## lithium hexafluoromolybdate(IV) (Li2MoF6) [P312], (0001)-plane biaxial strain: -1%
DFT (r2SCAN) results
lattice constant a: 5.010 Å
lattice constant c: 4.513 Å
density: 3.789 g/cm³
mean distance to the nearest neighbour: 1.980 Å
shortest distance from F to its first shell of neighbours: 1.966 Å
longest distance from F to its first shell of neighbours: 2.059 Å

## TaPtSe4 [P-3m1], P-3m1 atomic arrangement with 0% mixed pairs
r2SCAN+D3(BJ) results
lattice constant a: 3.602 Å
lattice constant c: 11.87 Å
density: 8.616 g/cm³
mean distance to the nearest neighbour: 2.552 Å

## 6R-tantalum diselenide [R3m], +1% [11-20] uniaxial strain
r2SCAN+D3(BJ) results
lattice constant a: 3.468 Å
lattice constant c: 37.81 Å
density: 8.521 g/cm³
mean distance to the nearest neighbour: 2.587 Å
shortest distance from Ta to its first shell of neighbours: 2.585 Å
longest distance from Ta to its first shell of neighbours: 2.601 Å
experiment: unstrained TaSe2 (6R, R3m): a = 3.46 Å; unstrained TaSe2 (α): density 8.6 g/cm³

## ilmenite-type manganese metagermanate, (0001)-plane biaxial strain: -1.5%
DFT (r2SCAN) results
lattice constant a: 4.941 Å
lattice constant c: 14.55 Å
density: 5.685 g/cm³
mean distance to the nearest neighbour: 1.906 Å
shortest distance from Mn to its first shell of neighbours: 2.073 Å
longest distance from Mn to its first shell of neighbours: 2.313 Å
experiment: unstrained MnGeO3 (R-3): a = 5.015, c = 14.324 Å (X-ray diffraction); unstrained MnGeO3 (orthopyroxene (enstatite type), Pbca): density 4.777 g/cm³ (X-ray lattice constants)